Simulation summary

Mg12RhCu6 (space group Im-3) was studied in r2SCAN, where its volume per atom equals 17.4 Å^3/atom.

CsH2F3 (space group P2_12_12_1) was studied in r2SCAN, where its volume per atom equals 15.8 Å^3/atom.

Within r²SCAN+U+rVV10, VI2 (space group R-3m) is found to have a volume per atom of 32.6 Å^3/atom.

Within r2SCAN, Ti6Sn2O (space group P-3m1) is found to have a volume per atom of 16.1 Å^3/atom.

Within r2SCAN, Sr2Au3Ga4Al (space group P-4m2) is found to have a volume per atom of 21.1 Å^3/atom.

Within r²SCAN+U, MnGaAm2O6 (space group P2_1/c) is found to have a volume per atom of 11.8 Å^3/atom.

Measurements on C4H6CdO2S4 (C2/c) find a volume of 13.21 Å³/atom (123 K, diffraction). Within r²SCAN+rVV10, C4H6CdO2S4 (space group C2/c) is found to have a volume per atom of 12.9 Å^3/atom.

Within r²SCAN+rVV10, Na3PmAc2Te6 (space group C2/m) is found to have a volume per atom of 35.0 Å^3/atom.

Within r2SCAN, Y2AuGa (space group P2_1/m) is found to have a volume per atom of 23.9 Å^3/atom.

Within r2SCAN, TlRe2O2F6 (space group C2/m) is found to have a volume per atom of 14.5 Å^3/atom.

Within r2SCAN, Cr3Ni12Ga (space group P4/mmm) is found to have a volume per atom of 11.0 Å^3/atom.

FeNiRh2 (space group I4/mmm) was studied in r2SCAN, where its volume per atom equals 12.7 Å^3/atom.

Within r2SCAN, CuInPuS3 (space group Cmcm) is found to have a volume per atom of 23.4 Å^3/atom.

Within r²SCAN+U, Cs2CuFe3F12 (space group P-1) is found to have a volume per atom of 15.9 Å^3/atom.

Within r²SCAN+rVV10, KTlPbSe2 (space group C2/m) is found to have a volume per atom of 33.2 Å^3/atom.

Within r²SCAN+rVV10, RbBe2Br5 (space group C2) is found to have a volume per atom of 27.6 Å^3/atom.

RbLaSiS4 (space group Pnma) was studied in r²SCAN+rVV10, where its volume per atom equals 26.4 Å^3/atom.

Within r²SCAN+rVV10, Cu2IBr3 (space group Pm) is found to have a volume per atom of 26.7 Å^3/atom.

When Pb8O5(AsO4)2 (C2/m) is measured, the volume is 17.71 Å³/atom (diffraction). Pb8O5(AsO4)2 (space group C2/m) was studied in r2SCAN, where its volume per atom equals 18.1 Å^3/atom.

Within r2SCAN, CsRb2YF6 (space group C2/m) is found to have a volume per atom of 22.4 Å^3/atom.

Na3Y2PuSe6 (space group C2/m) was studied in r²SCAN+rVV10, where its volume per atom equals 25.6 Å^3/atom.

Within r2SCAN, CaPdAg3 (space group P2_1/m) is found to have a volume per atom of 18.9 Å^3/atom.

Within r2SCAN, CaZrPd6 (space group P4/mmm) is found to have a volume per atom of 16.6 Å^3/atom.

ErCoIn5 (space group P4/mmm) was studied in r2SCAN, where its volume per atom equals 21.7 Å^3/atom.